DFT results

DFT (PBEsol) run on NiCu3Al4 (Pmmm), +1.2% uniaxial strain along [100] (remark: doubtful) finished: energy relative to the unstrained cell = 0.698 meV/atom
DFT (PBEsol) run on WMoN₂ (P3̄m1), uniaxial [0001] strain of -1% finished: volume = 10 Å³/atom
DFT (PBE) run on Mg3Pb (P63/mmc) finished: density of states within about 0.2 eV of the Fermi level = 0.413 states/eV per atom
DFT (PBE) run on PZT 50/50 (Pb₂ZrTiO₆) (P4mm), (100) biaxial strain, ε = -1.2% (remark: doubtful) finished: hole mass (harmonic mean over directions) = 0.541 m_e
LAK run on In₂GaBP₄ (Pm) finished: hole mass (harmonic mean over directions) = 0.289 m_e
GW (G0W0@PBE) run on zinc-blende indium phosphide (F4̄3m) finished: theoretical band gap = 0.9 eV; vs measured: band gap 1.35 eV (cubic (-43m))
DFT (PBEsol) run on MgHgSbBr (R3m) finished: density = 5.122 g/cm³, mean distance to the nearest neighbour = 2.657 Å, lattice constant a = 4.750 Å, lattice constant c = 21.23 Å, mean distance from the Sb site to its 4 nearest neighbours = 2.741 Å
DFT (r2SCAN) run on Ruddlesden–Popper Sr₃Ti₂O₇ (I4/mmm) finished: hole mass (harmonic mean over directions) = 1.422 m_e
DFT (r2SCAN) run on delafossite copper indium oxide (R3̄m), uniaxial ε_[0001] = -3%, ε⊥ = 0 (remark: without LO-TO splitting) finished: top optical phonon = 724 cm-1; vs measured: unstrained CuInO2 (3-layer polytype, R-3m): highest zone-centre phonon 678 cm⁻¹ (powder, Raman)
WC run on C15 LaNi₂, (001) biaxial strain, ε = -3% finished: density of states within about 0.2 eV of the Fermi level = 0.571 states/eV per atom
DFT (PBEsol) run on Ag₃Au₃Sn₂ (R3̄m) finished: density of states within about 0.2 eV of the Fermi level = 0.246 states/eV per atom
DFT (PBEsol) run on PbCdSSe (R3m), (112̄0) biaxial strain, ε = +1% finished: lattice constant a = 4.096 Å, lattice constant c = 20.12 Å, density = 7.412 g/cm³, mean distance to the nearest neighbour = 2.811 Å, shortest distance from Se to its first shell of neighbours = 2.834 Å, longest distance from Se to its first shell of neighbours = 3.021 Å
DFT (r2SCAN) run on In₂PAs (R3m) finished: theoretical band gap = 0.5 eV
PET-MAD-S 1.6+D3(BJ) (machine-learned potential) run on WMoSe₄ (P6̄m2), (0001) biaxial strain, ε = +1.5% finished: volume = 21 Å³/atom
MACE-MPA-0 (machine-learned potential) run on TiWCo₆ (P4/mmm) finished: bulk modulus = 220 GPa
rev-vdW-DF2 run on WMoTe4 (P-3m1), +0.75% biaxial strain in the (0001) plane finished: strain normal to the (0001) plane = -0.375 %
DFT (PBE) run on Pt6GeSi2 (P-6) finished: energy of formation = -0.5 eV/atom
rev-vdW-DF2 run on WMoSe2Te2 (P-6m2), -2% uniaxial strain along [11-20] finished: volume = 23 Å³/atom
DFT (LDA) run on PbCdTe₂ (R3̄m) finished: density of states within about 0.2 eV of the Fermi level = 0.152 states/eV per atom, mean Fermi velocity = 5.182 10⁵ m/s
DFT (PBEsol) run on Ga₄TeSe₂S (Cm), (001) biaxial strain, ε = -1.2% finished: mean electron mass = 0.17 m_e
DFT (r2SCAN) run on spinel cadmium chromium sulfide, NSP calculation finished: volume = 18 Å³/atom; vs measured: CdCr2S4 (Fd-3m): volume 19.05 Å³/atom (diffraction)
SevenNet-0 (machine-learned potential) run on α′-Ag₃In finished: volume = 19 Å³/atom; vs measured: volume 17.79 Å³/atom (diffraction)
DFT (LDA) run on Li₂VNbO₆ (Fm3̄m) finished: theoretical smallest direct gap = 0.538 eV
PBE+D3(BJ) run on LuScO₂Br₂ (P4mm) finished: volume = 19 Å³/atom